Q: What does r2SCAN+U give for KSrTiOsO6 (space group P4mm)?
A: The maximum atomic magnetic moment μ_max is 1.04 μB, the net magnetization is 0.00 T and the energy of the lowest non-ferromagnetic order relative to the ferromagnetic state is -265 meV per magnetic atom.

Task: estimate the r2SCAN result for BiLuF6 (space group #174).
Answer: theoretical density 7.46 g/cm^3, E_hull (compound itself excluded from the hull) 30 meV/atom and atomization energy per atom 4.96 eV per atom

Task: estimate the HSE06 result for InScRb2Cl6 (space group #225).
Answer: calculated direct band gap 3.29 eV

Task: estimate the HSE06 result for double perovskite InSr2SbO6.
Answer: calculated direct band gap 3.69 eV, theoretical density 6.33 g/cm^3 and E_hull (compound itself excluded from the hull) -39 meV/atom
Experiment gives it an optical gap of 4.0 eV (roughly, leaving aside a weak absorption at lower energies, at room temperature, by diffuse reflectance, on a powder). Experiment gives InSr2SbO6 (cubic, Fm-3m) a density of 6.34 g/cm³.

Task: estimate the r2SCAN+rVV10 result for GdLi3F6 (space group #129).
Answer: calculated bandgap 4.9 eV

Q: What does r2SCAN+rVV10 give for MoKCl4 (space group #2)?
A: The theoretical density is 2.99 g/cm^3 and the atomization energy per atom is 3.64 eV per atom.

Task: estimate the r2SCAN result for KRuO4 (space group I41/a).
Answer: theoretical density 3.37 g/cm^3 and atomization energy per atom 4.31 eV per atom
Experimentally, it has a density of 3.32 g/cm³.

Task: estimate the HSE06 result for Cd3La2As4 (space group #156).
Answer: calculated bandgap 0.5 eV

Q: What does r2SCAN give for NaAg2AlF6 (space group Fm-3m)?
A: The bulk elastic modulus is 72 GPa.

Task: estimate the the learned potential PET-MAD, at its own relaxed structure and not DFT's result for Pb2CuMoO6 (space group P21/m).
Answer: MLIP-relaxed volume 17.41 Å³/atom, MLIP formation energy (MLIP-relaxed structures) -1.491 eV per atom and ΔE_MLIP vs. competing phases (all phases MLIP-relaxed) 91 meV/atom

Q: What does r2SCAN give for ZrBiLu2O4 (space group #123)?
A: The formation enthalpy is -3.2 eV per atom.

Q: What does HSE06 give for AlLi2BO4 (space group #82)?
A: The calculated direct band gap is 8.21 eV.

Task: estimate the r2SCAN result for SnPtCs2 (space group #63) (spin polarisation off).
Answer: theoretical density 5.41 g/cm^3, atomization energy per atom 2.83 eV per atom and total DOS at the Fermi energy 0.677 per eV per atom

Task: estimate the PBE result for Be2ThC2 (space group #70).
Answer: net magnetization 0.0 μB/atom

Task: estimate the r2SCAN result for MnNbAs (space group #62).
Answer: volume per atom 15 Å³/atom

Task: estimate the r2SCAN result for LaAuAl (space group P63/mmc).
Answer: theoretical density 8.34 g/cm^3, E_hull (compound itself excluded from the hull) 30 meV/atom, atomization energy per atom 4.44 eV per atom and total DOS at the Fermi energy 0.54 per eV per atom